DFT results

1. B1 SrTe, r2SCAN+rVV10 optimized structure: G₀W₀@PBE calculated band gap 3.1 eV; vs observed: smallest direct gap = 3.6 eV (optical spectroscopy)
2. Cs₂W₃O₉(TeO₃) (space group P6₃): PBE0 isotropic shear modulus 25.7 GPa, isotropic Young's modulus 66.0 GPa, isotropic Poisson's ratio 0.285, elastic constant C11 150 GPa, elastic constant C12 64.6 GPa, elastic constant C13 25.0 GPa
3. VMoO5 (space group P4/n): r²SCAN+D4 calculated band gap 1.2 eV; vs observed: band gap = 1.6 eV (photoacoustic spectroscopy)
4. K₄Ge(P₂S₆)₂ (space group C2/c): r²SCAN cohesive energy 3.46 eV per atom
5. gurimite (Ba₃V₂O₈): HSEsol lattice constant a 5.722 Å, lattice constant c 21.072 Å; vs observed: a = 5.791, c = 21.321 Å (diffraction)
6. L12 FePd₃ (space group Pm3̄m): r²SCAN-L formation energy -0.1 eV per atom; vs observed: formation enthalpy = -63.99 kJ/mol (high-temperature direct synthesis calorimetry)
7. antifluorite Na₂Se (space group Fm3̄m): revPBE lattice constant a 6.951 Å; vs observed: a = 6.81 Å (fluorite, X-ray diffraction)
8. livingstonite (HgSb₄S₈), r2SCAN+rVV10 optimized structure: TASK calculated band gap 1.8 eV; vs observed: band gap = 1.68 eV (powder, diffuse reflectance absorption edge)
9. cubic perovskite TlMnCl3 (space group Pm-3m): rev-vdW-DF2 spin moment of Mn 4.20 μB; vs observed: TlMnCl3 (phase not stated): ordered moment = 4.7 μB (for Mn, 77 K)
10. delta-AlO(OH) (space group Pmn2₁): vdW-DF2 lattice constant a 2.883 Å, lattice constant b 4.379 Å, lattice constant c 4.874 Å; vs observed: a = 2.832, b = 4.224, c = 4.713 Å (diffraction, on the paper's own axes)
11. monazite LaPO₄: rVV10 elastic constant C33 185 GPa, elastic constant C44 45.8 GPa, elastic constant C66 44.3 GPa
12. Ba₂GdInTe₅ (space group Cmc2₁): vdW-DF-cx calculated band gap 0.6 eV
13. K₂Mo₃O₁₀ (space group C2/c): r²SCAN+D3 (remark: of the electrons alone, at long wavelengths) refractive index 1.80, birefringence 0.0874
14. rutile MnF₂: HSE06+D3 (remark: D3 may have made this false) static dielectric constant 7
15. C15 HfV₂: HSE06 spin moment of V 1.73 μB
16. Ag₂MoI₄O₁₄ (space group C2/c): HSE06 lattice constant a 12.659 Å, lattice constant b 5.804 Å, lattice constant c 17.768 Å, cell angle β 98.94 degrees
17. C11b Hf₂Cu: revPBE+D3 lattice constant a 3.132 Å, lattice constant c 11.037 Å; vs observed: a = 3.17, c = 11.133 Å (diffraction)
18. ScAg₂ (space group I4/mmm): PET-MAD (a learned potential that was trained on r²SCAN), at its own relaxed structure and not DFT's formation energy -0.3 eV per atom
19. Tl2Ba2CaCu2O8 (space group I4/mmm): revPBE longitudinal speed of sound 4.16 km/s, transverse speed of sound 2.32 km/s, Debye temperature 305 K; vs observed: Debye temperature = 255 K (calorimetric, low-temperature limit)
20. Tl₃TaS₄ (space group I4̄3m): rev-vdW-DF2 lattice constant a 7.694 Å; vs observed: a = 7.67 Å (diffraction)
21. CsYCdSe₃ (space group Cmcm): r²SCAN+D3 formation energy -1.6 eV per atom
22. C15 YFe₂: vdW-DF3-opt2 volume 15 Å³ per atom
23. HfRh (space group Pm-3m): GGA-PBEsol spin moment of Rh 0.00 μB
24. ZrSiS (space group P4/nmm): r²SCAN (remark: without LO-TO splitting) highest zone-center phonon 344 cm⁻¹; vs observed: highest zone-centre phonon = 347 cm⁻¹ (tetragonal PbFCl-type, single crystal, 300 K, Raman spectroscopy)
25. Ag₂VI₃O₁₁ (space group Pbca): HSE06+D3 calculated band gap 2.5 eV
26. CsSbS₂ (space group P2₁/c), r2SCAN+rVV10 optimized structure: r²SCAN0 calculated band gap 3.5 eV
27. K₃Nb₂AsSe₁₁ (space group Cc): revPBE+D3 calculated least direct gap 1.20 eV
28. pyrite-type PtSb₂: LDA formation energy -0.5 eV per atom; vs observed: formation enthalpy = -159.6 kJ/mol, or -0.5514 eV/atom (powder, high-temperature direct synthesis calorimetry)
29. scacchite (MnCl₂) (space group R3̄m): revPBE+D3 (remark: D3 may have made this false) spin moment of Mn 4.34 μB
30. B2 LuIr: vdW-DF2 spin moment of Ir 0.00 μB
31. erbium aluminum garnet (Er₃Al₅O₁₂): revPBE longitudinal speed of sound 6.96 km/s, transverse speed of sound 4.05 km/s, Debye temperature 599 K; vs observed: Debye temperature = 630 K
32. TiOCl (space group Pmmn): vdW-DF-cx volume 16 Å³ per atom; vs observed: volume = 17.14 Å³/atom (diffraction)